Compound & Symmetry & Case & Method & Remark & Result & measured \\
\hline
trigonal In2AlAsSb2 & P3m1, #156 & +1% biaxial strain in the (0001) plane & r²SCAN & - & ε⊥ (normal to the (0001) plane) -0.548 % & - \\
trigonal Hf3TaAl2C2 & P3m1, #156 & - & PET-MAD-S 1.6 (machine-learned potential) & without LO-TO splitting & maximum zone-center phonon frequency (no LO-TO splitting) 616 cm^-1 & - \\
tetragonal BaLa2ZnS5 & I4/mcm, #140 & - & r²SCAN & - & cell volume per atom 24.4 Å³/atom & volume = 24.20 Å³/atom (diffraction) \\
rhombohedral CdSnPAs & R3m, #160 & - & MACE-MPA-0 (machine-learned potential) & - & arithmetic mean of the Voigt and Reuss shear moduli 15.53 GPa; Young's modulus (Voigt–Reuss–Hill average) 41.82 GPa; elastic tensor component C11 83.25 GPa; elastic tensor component C12 48.14 GPa; elastic tensor component C13 21.96 GPa; elastic tensor component C33 67.68 GPa & - \\